{"compound": "orthorhombic Ba3Ti2SnO9", "space_group": "No. 38", "system": "+0.8% [001] uniaxial strain", "method": "PBE", "remark": "doubtful", "harmonic average of the effective mass of holes over crystal directions [m_e]": 1.372}
{"compound": "tetragonal Ti2MnFe", "space_group": "No. 123", "method": "vdW-DF-C09", "net magnetization [μB per atom]": 0.13}
{"compound": "hexagonal GeSb4Te7", "space_group": "No. 164", "system": "(0001) in-plane biaxial strain of +1%", "method": "LDA", "V/N [Å³ per atom]": 30.6}
{"compound": "Ba2OsGaO6", "space_group": "Fm-3m", "method": "PBEsol", "remark": "not the ground state", "V/N [Å³ per atom]": 12.6}
{"compound": "ScIn2AlO6", "space_group": "R3", "system": "R3 order with 58% unlike pairs", "method": "LAK", "remark": "doubtful: it includes the strain energy of another functional's geometry", "total energy with respect to the R3 configuration with 42% unlike-atom pairs [meV per atom]": 8.985}
{"compound": "hexagonal TiWAl", "space_group": "No. 187", "system": "at p = 7.5 GPa", "method": "PBEsol", "(V − V_0)/V_0 [%]": -3.972}
{"compound": "GeSb2Se2Te2", "system": "sheet, +0.75% uniaxial strain along a shortest lattice vector", "method": "PBEsol", "computed lowest direct band-gap energy E_dir [eV]": 0.748}
{"compound": "NaCl-type KBr", "observed": "band gap = 7.5 eV (NaCl structure, approximate value)", "method": "HSE06", "computed E_gap [eV]": 5.46}
{"compound": "tetragonal Li2VSiO5", "space_group": "No. 129", "observed": "ordered moment = 0.63 μB (for V, 1.44 K, neutron powder diffraction)", "method": "r2SCAN", "highest spin magnetic moment among all atomic sites [μ_B]": 1.010}
{"compound": "Zn2SSe", "space_group": "R-3m", "method": "PBE", "V/N [Å³ per atom]": 18.0}
{"compound": "trigonal V6CN2", "space_group": "No. 149", "system": "cell parameters taken from Ta6CN2", "method": "r2SCAN", "density of electronic states g(E) within roughly 0.2 eV on either side of the Fermi level [states/eV per atom]": 0.732}
{"compound": "TaNbP2O10", "space_group": "Pm", "method": "PBEsol", "V/N [Å³ per atom]": 13.4}